First-principles data

RhAsS (P213), (001) surface, 14.4 Å film
functional: r2SCAN
computed VBM–CBM gap: 0.43 eV
expt.: bulk RhAsS (phase not stated): band gap = 1.2 eV

Y4CTe2(001) surface (C2/m), 7.3 Å thick film
functional: r2SCAN+SOC
remark: doubtful: the average over energy may be far from the value at the Fermi level itself, and can even change the other way
DOS near E_F (about ±0.2 eV): 0.616 states/eV per atom

RbScTl2Cl6 (R3)
functional: HLE17
computed largest gap near E_F: 3.545 eV
computed energy separation between the highest filled and lowest empty states: 3.545 eV

LaGaSe2 (Pm), neutral Ga_La, cell size N_atoms = 24
functional: PBEsol
mean radial displacement of the defect's first coordination shell (positive outward): -0.042 Å
largest displacement magnitude among host-lattice atoms: 0.222 Å

Ba3SrNb2O9 (P-3m1)
functional: MACE-MPA-0 (machine-learned potential)
mean atomic volume: 16.4 A^3/atom
expt.: Ba3SrNb2O9 (P63/mmc): volume = 16.33 Å³/atom (diffraction)

Si2Se (Cmcm)
functional: r2SCAN+rVV10
heat of formation: -0.20 eV atom⁻¹

Hf3ZrC4 (P4/mmm), (110) surface, 6.9 Å film
functional: r2SCAN
surface energy per unit area: 1.86 J m-2

Cs3AgF4 (Immm), (100) surface, 4.0 Å film
functional: HISS
computed minimum direct energy gap: 4.372 eV